First-principles data

| Compound | Method | Volume per atom [A^3/atom] | measured |
|---|---|---|---|
| half-Heusler ScAuSn | GGA-PBEsol | 22.0 | volume = 22.04 Å³/atom (diffraction) |